[PET-MAD-S 1.6 (machine-learned potential)] S phase (MgCuAl₂), (001) surface plane, slab thickness = 14.2 Å: surface energy per unit area = 1.6 J m⁻²
[GGA-PBE] ZrSeTe, 2D form: WF = 4.9 eV
[MACE-MPA-0 (machine-learned potential)] InGa₂Sb₃ [I-4m2], neutral Ga vacancy defect (Vac(Ga)), 30-atom cell, μ_i = μ_i(pure element): ΔE_f = 1.4 eV
[r2SCAN+D3(BJ)] ZrPtS2Se2 [Pm], sheet, 2 layers: CBM effective mass = 0.41 m_e
[LDA] t-HfO₂(100) surface, slab thickness = 7.1 Å: surface energy per unit area = 1.4 J m⁻²
[revPBE] ZrSSe [P-3m1], 2D form, number of layers: 3 (remark: doubtful): valence band maximum below the vacuum level = 5.9 eV
[r²SCAN] HfZrN [Pmn2₁], Zr-site Ta (Ta(Zr)), 1 in every 8 substituted: a = 3.246 Å, b = 5.491 Å, c-axis lattice parameter = 5.222 Å, average of the 3 shortest interatomic distances from the doping site = 2.199 Å, relative change in volume per atom = -1.373 %
[HSEsol] ScBi₂FeO₆ [R3], O-site Cl (Cl(O)) (site 1 of 2), 16.7% Cl substitution (remark: not the ground state; doubtful): calculated widest band gap in the vicinity of the Fermi level = 1.972 eV
[GGA-PBE] rutile TiO₂(100) surface, slab thickness = 6.9 Å: valence band maximum below the vacuum level = 7.8 eV; vs experimental value: TiO2 (P42/mnm): ionisation energy = 7.67 eV (single crystal, (110) face, UPS work function plus XPS valence-band edge)
[Stillinger-Weber (force field)] Cd6Te5Se [P31m]: wavenumber of the lowest-lying optical phonon at the Brillouin zone centre (negative if imaginary) = 55.95 1/cm
[GGA-PBE] CoZrP₂(100) surface [P4/nmm], slab thickness = 5.4 Å: WF = 4.4 eV
[GGA-PBE] Y2Sc2Si3 [P-6m2] (remark: doubtful): DOS within ~0.2 eV of E_F = 0.441 states/eV per atom